First-principles data

Formula & Space group & System & Method & Result & lab value \\
\hline
LaAl$_2$As$_2$ & P-3m1, trigonal & - & r2SCAN & mass density 5.019 g/cm3; mean distance to the closest neighbouring atom 2.630 Å; lattice parameter a 4.444 Å; c-axis lattice parameter 6.629 Å; average distance from the As site to its 4 nearest neighbors 2.564 Å & - \\
Ta & Im-3m, cubic & - & PBEsol & mass density 17.00 g/cm3; mean distance to the closest neighbouring atom 2.843 Å; lattice parameter a 3.282 Å; average distance from the Ta site to its 8 nearest neighbors 2.843 Å & density 16600 kg/m³ (at STP), a = 3.3 Å (bcc, bulk) \\
CaNi2P2 & I4/mmm & - & PBEsol & mass density 5.269 g/cm3; mean distance to the closest neighbouring atom 2.399 Å; lattice parameter a 3.865 Å; c-axis lattice parameter 9.258 Å; average distance from the Ca site to its 16 nearest neighbors 2.990 Å & a = 3.916, c = 9.363 Å \\
D022 TaAl$_3$ & I4/mmm, tetragonal & - & PBEsol & mass density 6.971 g/cm3; mean distance to the closest neighbouring atom 2.709 Å; mean interatomic distance between tantalum and its 12 nearest neighbouring atoms 2.810 Å & density 7.02 g/cm³ (given as specific gravity) \\
TiWMoAl$_5$ & P4/mmm, tetragonal & - & PBEsol & mass density 6.303 g/cm3; mean distance to the closest neighbouring atom 2.743 Å; lattice parameter a 3.879 Å; c-axis lattice parameter 8.098 Å; average distance from the W site to its 12 nearest neighbors 2.770 Å & - \\
dhcp Au & - & - & PBEsol & mass density 19.21 g/cm3; mean distance to the closest neighbouring atom 2.869 Å; lattice parameter a 2.869 Å; c-axis lattice parameter 9.555 Å; average distance from the Au site to its 12 nearest neighbors 2.888 Å & Au (native gold, Fm-3m): density 19.3 g/cm³ \\
Ta$_3$InC & Pm-3m, cubic & - & PBEsol & mass density 13.93 g/cm3; mean distance to the closest neighbouring atom 2.331 Å; lattice parameter a 4.306 Å; average distance from the Ta site to its 2 nearest neighbors 2.153 Å & - \\
PbHgO2 & R-3m & - & PBEsol & mass density 8.933 g/cm3; mean distance to the closest neighbouring atom 2.122 Å; lattice parameter a 3.812 Å; average distance from the Pb site to its 6 nearest neighbors 2.539 Å & - \\
A15 V$_3$Sn & - & - & r2SCAN & mass density 7.505 g/cm3; mean distance to the closest neighbouring atom 2.540 Å; lattice parameter a 4.935 Å; average distance from the Sn site to its 12 nearest neighbors 2.759 Å & a = 4.96 Å (X-ray diffraction) \\
cubic KTaO$_3$ & - & +2% equibiaxial strain in (001) & r2SCAN & mass density 6.752 g/cm3; mean distance to the closest neighbouring atom 2.178 Å; shortest bond length from O to its first coordination sphere 1.984 Å; longest center-to-vertex distance in the O coordination polyhedron 2.038 Å; strain perpendicular to the (001) plane -0.689 % & unstrained KTaO3 (perovskite type, Pm-3m): density 7.013 g/cm³ (X-ray cell volume) \\
ordered HgTe$_{0.5}$S$_{0.5}$ & P-4m2, tetragonal & - & PBEsol & mass density 7.790 g/cm3; mean distance to the closest neighbouring atom 2.642 Å; mean interatomic distance between tellurium and its 4 nearest neighbouring atoms 2.789 Å; mean interatomic distance between sulfur and its 4 nearest neighbouring atoms 2.594 Å & - \\
ordered KI$_{0.75}$Cl$_{0.25}$ & Pm-3m, cubic & - & PBEsol & mass density 2.928 g/cm3; mean distance to the closest neighbouring atom 3.437 Å; lattice parameter a 6.873 Å; mean interatomic distance between chlorine and its 6 nearest neighbouring atoms 3.437 Å; mean interatomic distance between iodine and its 6 nearest neighbouring atoms 3.437 Å & - \\